Crystal; Symmetry; System; Functional; Remark; Result; lab value
RbMgIrCl6; P312; neutral F in an interstitial position, 27-atom cell, from the pure elements; GGA-PBEsol; -; E_f -1.4 eV; -
PtCu3; Fmmm; -; MACE-MPA-0 (machine-learned potential); -; "polycrystalline shear modulus in the Voigt-Reuss-Hill approximation 52.63 GPa; Hill-averaged Young's modulus 141.9 GPa; single-crystal elastic constant C11 189.3 GPa; single-crystal elastic constant C12 137.5 GPa; single-crystal elastic constant C13 137.7 GPa; single-crystal elastic constant C33 196.2 GPa"; -
Fe5PtPd3Ni (110); P4mm; 3.7 Å film; HSE; -; "N(E) within ~0.2 eV of EF 0.320 states/eV per atom; DOS spin polarization near EF -32.90 %; max. atomic spin moment ms 3.598 Bohr magnetons"; -
Mo2SnSe6; Cm; neutral Sn-on-Mo antisite (site 2 of 2), 27-atom cell; BEEF-vdW; doubtful: the cells may differ in a second way, such as a distortion that only some of them made, so their differences needn't come from the stated change; N(E) within ~0.4 eV of EF 0.303 states/eV per atom; -
PbO (lead(II) oxide); Pnma; two-dimensional structure, 2 layers; HSE; -; calculated minimum direct band gap 3.090 eV; bulk PbO (P4/nmm): smallest direct gap = 2.84 eV (300 K, optical absorption)
BN; P-6m2; -; HSE06+BSE; -; "binding energy of the first direct exciton 0.823 eV; EX (lowest bright state) 5.049 eV; refractive index at 589 nm including excitonic effects 2.120"; "BN (hBN, P63/mmc): exciton binding energy = 149 meV (single crystal, optical absorption and cathodoluminescence); BN (zincblende, F-43m): refractive index = 2.117 (visible range)"
SrAg2Te2 (10-11); P-3m1; 14.2 Å film; N12; -; E_vac − E_CBM 3.0 eV; -
Ga7P3As2Sb2; P1; neutral Ga vacancy (site 1 of 7), 28-atom cell, from the pure elements; GGA-PBEsol; -; E_f 2.1 eV; -